TlGaF6 (#148) | TASK (remark: doubtful) | hole effective mass (harmonic mean over directions) 2.926 mₑ
Cu3AgTiTe4 (#23), -1.6% biaxial strain parallel to (001) | r2SCAN | strain energy 3.140 meV per atom | mean in-plane normal stress in the tension-positive convention -1.196 GPa
SrO2 (#62) | PBEsol+D3 | calculated band gap 2.5 eV
CaTiIrAl (#216) | HSE06 | conduction-band effective mass 1.02 mₑ
AuCuPS4 (#82) | HSE06 | mean density of states in a window of roughly ±0.2 eV centred on E_F 0.413 states/eV per atom
Ag3InSn2 (P6/mmm) | r2SCAN | volume per atom 24 Å3/atom
MoSi2-type Ti2Pd (I4/mmm) | r2SCAN | a 3.104 Å | cell parameter along the c axis 9.945 Å | mass density 7.008 g/cm^3 | average nearest-neighbor distance 2.735 Å | min. Pd–1NN distance 2.735 Å | distance from palladium to the furthest atom in its first coordination sphere 2.735 Å [measured: a = 3.09, c = 10.054 Å (X-ray powder diffraction)]
C3H20Cl2N2O5Pt (#2), P = 1 GPa | DD-r2SCANH | calculated direct band gap 5.650 eV